Calculated properties

DFT (PBEsol) predicts that As7 Ga3 In4 in R3m (remark: doubtful) has an elastic tensor component C44 of 27.26 GPa, a Hill-averaged Poisson ratio of 0.303, an estimated Vickers hardness (empirical correlation) of 4.091 GPa, a polycrystalline longitudinal sound velocity of 4.184 km s⁻¹, a transverse sound velocity vt of the polycrystalline aggregate of 2.224 km s⁻¹ and a Debye temperature (elastic) of 250.3 K. SevenNet-0 (machine-learned potential) predicts that N3 Sc2 Y1 in P-3m1 has an elastic tensor component C44 of 105.2 GPa. DFT (PBE) predicts that As1 Bi1 Na6 in P-6m2 (remark: doubtful) has an elastic tensor component C44 of 7.57 GPa, a Hill-averaged Poisson ratio of 0.281, a polycrystalline longitudinal sound velocity of 3.271 km s⁻¹, a transverse sound velocity vt of the polycrystalline aggregate of 1.806 km s⁻¹ and a Debye temperature (elastic) of 196.1 K. MACE-MPA-0 (machine-learned potential) predicts that La1 O2 Se1 Ti1 in P4/mmm has an elastic tensor component C44 of 7.01 GPa and a Hill-averaged Poisson ratio of 0.370. SevenNet-0 (machine-learned potential) gives F6 Mg1 Mn2 in P-3m1 (remark: not the ground state) an elastic tensor component C44 of 50.71 GPa, a Hill-averaged Poisson ratio of 0.397, a polycrystalline longitudinal sound velocity of 5.569 km s⁻¹, a transverse sound velocity vt of the polycrystalline aggregate of 2.302 km s⁻¹ and a Debye temperature (elastic) of 344.0 K. PET-MAD-S 1.6 (machine-learned potential) predicts that Cl1 F1 Li2 in P4/mmm has an elastic tensor component C44 of 29.02 GPa, a Hill-averaged Poisson ratio of 0.222, a polycrystalline longitudinal sound velocity of 6.119 km s⁻¹, a transverse sound velocity vt of the polycrystalline aggregate of 3.657 km s⁻¹ and a Debye temperature (elastic) of 514.1 K. SevenNet-l3i5 (machine-learned potential) predicts that Cd2 Cu1 O4 Zn1 in P3m1 has an elastic tensor component C44 of 13.96 GPa. PET-OMat-S (machine-learned potential) predicts that As2 Gd1 Y1 in R-3m has an elastic tensor component C44 of 58.19 GPa, a Hill-averaged Poisson ratio of 0.240, a polycrystalline longitudinal sound velocity of 4.443 km s⁻¹, a transverse sound velocity vt of the polycrystalline aggregate of 2.600 km s⁻¹ and a Debye temperature (elastic) of 292.6 K. DFT (PBE) gives gold in Fm-3m an elastic tensor component C44 of 28.26 GPa, a Hill-averaged Poisson ratio of 0.432, a polycrystalline longitudinal sound velocity of 3.030 km s⁻¹, a transverse sound velocity vt of the polycrystalline aggregate of 1.045 km s⁻¹ and a Debye temperature (elastic) of 134.5 K. Experiment gives it a C44 of 40 GPa (single crystal), a Poisson's ratio of 0.42 (fcc), a longitudinal speed of sound of 3.24 km/s (polycrystal, 295 K), a transverse speed of sound of 1200 m/s (293 K, hard drawn) and a Debye temperature of 170 K (approximate). DFT-LDA gives ordered Si0.5Ge0.5 in P-3m1 an elastic tensor component C44 of 47.31 GPa. GFN1-xTB (tight binding) gives Al1 Ga3 In4 N8 in P-4 an elastic tensor component C44 of 49.06 GPa. Stillinger-Weber (force field) gives Hg6 S1 Se4 Te1 in P3m1 an elastic tensor component C44 of 16.66 GPa, a Hill-averaged Poisson ratio of 0.344, a polycrystalline longitudinal sound velocity of 3.024 km s⁻¹, a transverse sound velocity vt of the polycrystalline aggregate of 1.473 km s⁻¹ and a Debye temperature (elastic) of 161.4 K. PET-OMat-S+D3(BJ) (machine-learned potential) predicts that Cs2SrZnBr6 in I4/m has an elastic tensor component C44 of 6.43 GPa. PET-OMat-S (machine-learned potential) gives Hf1 N2 W1 in P3m1 an elastic tensor component C44 of 24.43 GPa, a Hill-averaged Poisson ratio of 0.421, a polycrystalline longitudinal sound velocity of 4.592 km s⁻¹, a transverse sound velocity vt of the polycrystalline aggregate of 1.700 km s⁻¹ and a Debye temperature (elastic) of 241.5 K. PET-OMAD-S (machine-learned potential) gives Sb2 Si1 Zn1 in I-42d an elastic tensor component C44 of 39.82 GPa, a Hill-averaged Poisson ratio of 0.255, a polycrystalline longitudinal sound velocity of 4.220 km s⁻¹, a transverse sound velocity vt of the polycrystalline aggregate of 2.421 km s⁻¹ and a Debye temperature (elastic) of 266.7 K. PET-OMAD-S (machine-learned potential) predicts that Al1 B2 N2 P1 in P3m1 has an elastic tensor component C44 of 130.7 GPa, a Hill-averaged Poisson ratio of 0.254, an estimated Vickers hardness (empirical correlation) of 18.43 GPa, a polycrystalline longitudinal sound velocity of 10.81 km s⁻¹, a transverse sound velocity vt of the polycrystalline aggregate of 6.206 km s⁻¹ and a Debye temperature (elastic) of 972.6 K. PET-MAD-S 1.6 (machine-learned potential) gives As2 Pt1 Zn1 in R3m an elastic tensor component C44 of 7.93 GPa, a Hill-averaged Poisson ratio of 0.431, a polycrystalline longitudinal sound velocity of 3.466 km s⁻¹, a transverse sound velocity vt of the polycrystalline aggregate of 1.203 km s⁻¹ and a Debye temperature (elastic) of 145.6 K. PET-OMAD-S (machine-learned potential) gives C6 Nb1 Ta5 in P-3m1 an elastic tensor component C44 of 203.2 GPa. MACE-MPA-0 (machine-learned potential) gives Sc2InHf2N5 in R-3m an elastic tensor component C44 of 22.00 GPa and a Hill-averaged Poisson ratio of 0.311. MACE-MPA-0 (machine-learned potential) predicts that Co3 Nb1 Ru2 in P3m1 has an elastic tensor component C44 of 56.82 GPa. PET-OMat-S (machine-learned potential) predicts that Al2 Ga3 In3 P8 in P3m1 has an elastic tensor component C44 of 33.39 GPa. PET-OMAD-S (machine-learned potential) gives C1 Cd2 P1 Y1 in P4mm an elastic tensor component C44 of 29.82 GPa, a Hill-averaged Poisson ratio of 0.331, a polycrystalline longitudinal sound velocity of 3.923 km s⁻¹, a transverse sound velocity vt of the polycrystalline aggregate of 1.971 km s⁻¹ and a Debye temperature (elastic) of 246.3 K. PET-OMAD-S (machine-learned potential) gives Nb1 Y1 in P-6m2 an elastic tensor component C44 of 20.00 GPa, a Hill-averaged Poisson ratio of 0.424, a polycrystalline longitudinal sound velocity of 3.895 km s⁻¹, a transverse sound velocity vt of the polycrystalline aggregate of 1.417 km s⁻¹ and a Debye temperature (elastic) of 169.6 K. DFT (PBEsol) gives In2PAs in P3m1 an elastic tensor component C44 of 23.00 GPa, a Hill-averaged Poisson ratio of 0.295, an estimated Vickers hardness (empirical correlation) of 4.261 GPa, a polycrystalline longitudinal sound velocity of 4.319 km s⁻¹, a transverse sound velocity vt of the polycrystalline aggregate of 2.329 km s⁻¹ and a Debye temperature (elastic) of 258.7 K. MACE-MPA-0 (machine-learned potential) gives Ge3 Ti3 V2 in P63/mcm an elastic tensor component C44 of 58.57 GPa, a Hill-averaged Poisson ratio of 0.304, a polycrystalline longitudinal sound velocity of 6.371 km s⁻¹, a transverse sound velocity vt of the polycrystalline aggregate of 3.383 km s⁻¹ and a Debye temperature (elastic) of 454.5 K. MACE-MPA-0 (machine-learned potential) gives zinc metastannate in R32 an elastic tensor component C44 of 46.33 GPa, a Hill-averaged Poisson ratio of 0.357, a polycrystalline longitudinal sound velocity of 5.860 km s⁻¹, a transverse sound velocity vt of the polycrystalline aggregate of 2.767 km s⁻¹ and a Debye temperature (elastic) of 406.6 K. MACE-MPA-0 (machine-learned potential) gives Sc1 Se1 Te1 Tl1 in R3m an elastic tensor component C44 of 20.68 GPa, a Hill-averaged Poisson ratio of 0.249, a polycrystalline longitudinal sound velocity of 3.070 km s⁻¹, a transverse sound velocity vt of the polycrystalline aggregate of 1.773 km s⁻¹ and a Debye temperature (elastic) of 190.0 K. PET-OMAD-S (machine-learned potential) predicts that In2GaP3 in P3m1 has an elastic tensor component C44 of 29.55 GPa, a Hill-averaged Poisson ratio of 0.289, an estimated Vickers hardness (empirical correlation) of 5.072 GPa, a polycrystalline longitudinal sound velocity of 4.964 km s⁻¹, a transverse sound velocity vt of the polycrystalline aggregate of 2.705 km s⁻¹ and a Debye temperature (elastic) of 312.9 K. GFN1-xTB (tight binding) predicts that Al1 B1 In6 N8 in P-42m has an elastic tensor component C44 of 44.81 GPa. SevenNet-l3i5 (machine-learned potential) gives zinc orthotellurate in R3 an elastic tensor component C44 of 24.00 GPa, a Hill-averaged Poisson ratio of 0.384, a polycrystalline longitudinal sound velocity of 5.503 km s⁻¹, a transverse sound velocity vt of the polycrystalline aggregate of 2.391 km s⁻¹ and a Debye temperature (elastic) of 358.8 K. SevenNet-l3i5 (machine-learned potential) predicts that C1 Nb1 Si1 Ta1 in R3m has an elastic tensor component C44 of 113.7 GPa, a Hill-averaged Poisson ratio of 0.303, a polycrystalline longitudinal sound velocity of 5.568 km s⁻¹, a transverse sound velocity vt of the polycrystalline aggregate of 2.962 km s⁻¹ and a Debye temperature (elastic) of 408.1 K. MACE-MPA-0 (machine-learned potential) predicts that Al3 Co1 Ir1 Pt1 in P4mm (remark: doubtful: it relaxed to a cell whose proportions differ from the given one's by over 8%) has an elastic tensor component C44 of 102.8 GPa.